Simulation summary

According to r2SCAN, SiO2 (C2, monoclinic) (+1.5% [100] uniaxial strain) has a static dielectric constant of 3.3. Experiment gives unstrained SiO2 (amorphous, fused quartz) a static permittivity of 3.9 (at 1 MHz).
At the PBEsol level, Ga4AlP2BiSb2 (Cm) shows a highest Gamma-point phonon wavenumber of the calculated cell of 403.1 cm-1 and a mixing energy relative to Ga4AlP2Sb3 and Ga4AlP2Bi3 in the Cm structure of 3.658 meV/atom.
According to rVV10, β-KrF2 (P42/mnm, tetragonal) (1 GPa) has a lowest optical phonon frequency at Γ (imaginary shown as negative) of 42.92 cm-1.
At the HSE06 level, ScInN2 (Cm, monoclinic) shows a ⟨dNN⟩ (In site, 4-fold coordination) of 2.161 Å.
According to r2SCAN, YScV2O8 (I-4, tetragonal) (biaxially strained by +1.5% in the (001) plane) has a static dielectric constant of 23.7.
According to PBEsol, In7P5As2 (R3m, rhombohedral) has a lowest optical phonon frequency at Γ (imaginary shown as negative) of 27.54 cm-1, an average κL at 300 K of 23.00 W/(m·K), a lattice thermal conductivity κ⊥ (normal to c) at 300 K of 24.63 W/(m·K), a phonon thermal conductivity along the c-axis at 300 K of 19.73 W/(m·K) and an average lattice thermal conductivity of the isotopically pure crystal at 300 K of 23.08 W/(m·K).
At the PBEsol level, cubic Mn2RuSn (F-43m, cubic) (biaxially strained by -1.5% in the (111) plane) (remark: doubtful) shows a lowest optical phonon frequency at Γ (imaginary shown as negative) of 203.4 cm-1.
At the PBEsol level, Ba2In2O5 (P4/mmm, tetragonal) shows an average volume per atom of 16.2 A^3/atom. Measurements on Ba2In2O5 (Ima2) find a volume of 16.97 Å³/atom (diffraction).
According to PET-OMat-S (machine-learned potential), Li2BaSe2 (P-3m1) has an incompressibility of 33 GPa.
At the r2SCAN+SOC level, MgCd2BeSSe3 (Pm, monoclinic) shows an electron band mass of 0.18 mₑ.
According to PBEsol, AuInSb2 (Pmm2, orthorhombic) has an average volume per atom of 23.5 A^3/atom.
At the HSE06 level, Mn2AuGe (P4/mmm, tetragonal) shows a lowest optical phonon frequency at Γ (imaginary shown as negative) of 55.69 cm-1.
According to PET-OMAD-S (machine-learned potential), GaAl3PSb3 (Pm, monoclinic) has an incompressibility of 56 GPa.
At the PET-MAD-S 1.6 (machine-learned potential) level, Ga2SbTe3Se (Cm) shows an average volume per atom of 31.8 A^3/atom.
According to PBEsol, KBa2BiO5 (Immm) (-1% biaxial strain in the (010) plane) has an orientationally averaged electronic relative permittivity εr,∞ of 4.313 and a n∞ (orientational average) of 2.077.
At the LDA level, MgZr3 (I4/mmm, tetragonal) shows an average volume per atom of 21.0 A^3/atom.
At the B3LYP level, Ca4AsSeSCl (I-4m2) (-0.5% uniaxial strain along [100]) shows a calculated Eg of 2.65 eV.
According to PBEsol, CdZn3STe3 (R3m) (remark: doubtful) has an orientationally averaged electronic relative permittivity εr,∞ of 8.602 and a n∞ (orientational average) of 2.933.
At the PBEsol level, C15b MgCu4Sn (biaxially strained by +1% in the (001) plane) shows a mean density of states in a window of roughly ±0.2 eV centred on EF of 0.154 states/eV per atom, a strain energy of 1.717 meV/atom and an average in-plane normal stress (+ tensile, − compressive) of 1.919 GPa.
According to r2SCAN, γ′-Ni3Al (Pm-3m, cubic) has an a-axis length of 3.526 Å, a density ρ of 7.691 g/cm^3, an average nearest-neighbour interatomic distance of 2.493 Å, a shortest bond length from Ni to its first coordination sphere of 2.493 Å and a largest Ni–ligand distance in the first coordination shell of 2.493 Å. As measured, it has a = 3.57 Å (γ') and a density of 7.45 g/cm³.
According to SOGGA, Na4HClBr2 (P2/m) has a ΔEf of -1.26 eV per atom.
According to PBEsol, MgCd2Zn5Se8 (P3m1, trigonal) has an incompressibility of 58 GPa.
According to PBEsol, Ba2Ti3O8 (C2/m, monoclinic) has a ΔEf of -3.14 eV per atom.
According to HSE06, Cu2ZnTiS2Se2 (Fmm2) has a calculated Eg of 1.34 eV.
At the optB88-vdW level, SrO2 (Immm, orthorhombic) shows a calculated Eg of 1.96 eV.
At the PBEsol level, W2SiP (P4mm) shows an intrinsic resistivity at 300 K of 12.0 μΩ cm.
According to PBEsol, Ga3AlP3Sb (R3m, rhombohedral) (in the unit cell of Ga3AlP3As) (remark: without LO-TO splitting) has an ω_max(Γ) of 475 cm-1.
At the r2SCAN level, PtCu2Al (P4/mmm, tetragonal) shows a mean density of states in a window of roughly ±0.2 eV centred on EF of 0.369 states/eV per atom, a ⟨vF⟩ of 6.919 10⁵ m/s, a G_VRH of 64.05 GPa, a Young's modulus E in the Hill approximation of 172.0 GPa, an elastic constant C11 of 237.3 GPa and an elastic constant C12 of 180.0 GPa.
At the HSEsol level, Tl2CaF4 (I4/mmm) shows a calculated Eg of 4.88 eV.
At the optB88-vdW level, Li2CdGeBr6 (R3, rhombohedral) shows a lowest optical phonon frequency at Γ (imaginary shown as negative) of 53.49 cm-1.
At the PET-OMat-S (machine-learned potential) level, Ag2InBS4 (I-4, tetragonal) shows an average volume per atom of 20.6 A^3/atom.
According to MS1, Sb2AlAs3 (P-3m1, trigonal) has a mean density of states in a window of roughly ±0.2 eV centred on EF of 0.373 states/eV per atom.